We ran MACE-MPA-0 (machine-learned potential) on ZrAgZnC2 [I-4m2] (at 1.5 GPa) (remark: without LO-TO splitting) and found that its highest zone-center phonon frequency is 497 cm-1.

When SrTiO3 (STO) [Amm2, No. 38] (+1.5% uniaxial strain along [001]) is calculated with PBEsol, the energy relative to the unstrained cell is 1.768 meV/atom and the uniaxial stress, positive in tension is 3.118 GPa.

We ran PBEsol on Cs2Pt3S2Se2 [Fmm2, No. 42] (-1.5% uniaxial strain along [100]) and found that its longest distance from Pt to its first shell of neighbours is 2.466 Å and its mean transverse strain is 0.553 %.

We ran MACE-MPA-0 (machine-learned potential) on ZrHf3O8 [P2/m, No. 10] (remark: without LO-TO splitting) and found that its highest zone-center phonon frequency is 745 cm-1.

When Mg3HgS2Se2 [Cm, No. 8] (on the lattice of Cd3HgS2Se2) is calculated with r2SCAN, the mean distance to the nearest neighbour is 2.582 Å and the mean distance from the Mg site to its 4 nearest neighbours is 2.585 Å.

When SrHfO2 [R3m, No. 160] is calculated with PBEsol, the lattice constant a is 3.599 Å, the lattice constant c is 19.50 Å, the density is 6.790 g/cm³ and the mean distance to the nearest neighbour is 2.115 Å.

When In4Ga3N3Sb4 [Cm, No. 8] (at 1.5 GPa) is calculated with PET-MAD-S 1.6 (machine-learned potential), the volume is 22.3 Å³/atom.

When 2H-WSe2 [P63/mmc] (+1% biaxial strain in the (0001) plane) is calculated with PBE+D3(BJ), the strain normal to the (0001) plane is -0.377 %.

We ran PBE on HfZrO4 (HZO) [I41/a, No. 88] (-0.8% uniaxial strain along [001]) and found that its energy relative to the unstrained cell is 0.685 meV/atom and its uniaxial stress, positive in tension is -2.146 GPa.

When CdHg2Zn5Se8 [Pm, No. 6] (on the lattice of CdHg2Zn5S8) is calculated with LDA, the mean distance to the nearest neighbour is 2.341 Å and the mean distance from the Se site to its 4 nearest neighbours is 2.395 Å.

When RbHgF3 [Pm-3m] (+3% biaxial strain in the (001) plane) is calculated with AM05, the volume is 19.8 Å³/atom. As measured, unstrained RbHgF3 (Pm-3m) has a volume of 17.86 Å³/atom (diffraction).

We ran rev-vdW-DF2 on MgSn3O4 [P4mm, No. 99] and found that its hole mass (harmonic mean over directions) is 1.026 m_e.

When Ga3AlSb4 [R3m, No. 160] is calculated with WC (remark: doubtful: the gap is so narrow that the bands may be crossed or inverted), the computed band gap is 0.11 eV.

When W3NbGeSi7 [I4mm, No. 107] is calculated with PBE, the density of states within about 0.4 eV of the Fermi level is 0.240 states/eV per atom.

We ran AM05 on CuAu-I ordered InGaAs2 (+3% uniaxial strain along [110]) and found that its volume is 25.8 Å³/atom.

We ran PBE on zinc aluminate spinel [Fd-3m, No. 227] (+3% biaxial strain in the (001) plane) (remark: doubtful) and found that its hole mass (harmonic mean over directions) is 0.939 m_e.